Simulation summary

Task: estimate the PBEsol result for ordered K₀.₂₅Rb₀.₇₅LiTe (#107) (-1.5% equibiaxial strain in (001)).
Answer: volume 30 Å³ per atom

Task: estimate the Stillinger-Weber (force field) result for Cd₃S₂Te (#8) (Cm-ordered).
Answer: energy relative to the Imm2 order 0.001 meV/atom

Task: estimate the r2SCAN+rVV10 result for NiAl₃ (#47) (-2.4% equibiaxial strain in (010)).
Answer: density of states within about 0.2 eV of the Fermi level 0.399 states/eV per atom and mean Fermi velocity 7.375 10⁵ m/s

Q: What does MACE-MPA-0 (machine-learned potential) give for CrRh (Pmma)?
A: The bulk modulus is 184 GPa.

Task: estimate the PBEsol result for In4GaP5 (I-4).
Answer: elastic constant C13 54.37 GPa, elastic constant C33 101.5 GPa, elastic constant C44 46.93 GPa, Poisson's ratio (Hill average) 0.283, Vickers hardness (empirical estimate) 5.361 GPa and longitudinal speed of sound in a polycrystal 5.002 km/s

Task: estimate the r²SCAN result for Sc₂PdGa₂ (#38) (at the lattice parameters of Sc₂NiGa₂).
Answer: mean distance to the nearest neighbour 2.616 Å and mean distance from the Pd site to its 9 nearest neighbours 2.710 Å

Q: What does SevenNet-l3i5 (machine-learned potential) give for Au₃SbO₆ (#65)?
A: The energy of formation is -0.3 eV per atom.

Task: estimate the MACE-MPA-0 (machine-learned potential) result for NpSe (Pm-3m).
Answer: bulk modulus 89 GPa
Experiment gives NpSe (Fm-3m) a bulk modulus of 60 GPa.

Q: What does PBEsol give for ordered Mg₀.₈Zn₀.₂Se₀.₂Te₀.₈ (#8) (+0.75% equibiaxial strain in (001))?
A: The calculated smallest direct gap is 1.917 eV.

Q: What does SevenNet-l3i5 (machine-learned potential) give for MgFeSn₂O₆ (#146)?
A: The lowest optical phonon at the zone centre (negative if imaginary) is 124.9 cm⁻¹.

Task: estimate the r²SCAN result for orthorhombic BeSiN2 (Pna21).
Answer: energy of formation -1.4 eV per atom

Task: estimate the mBEEF result for Mg₂Y₃Al (#164).
Answer: volume 26 Å³ per atom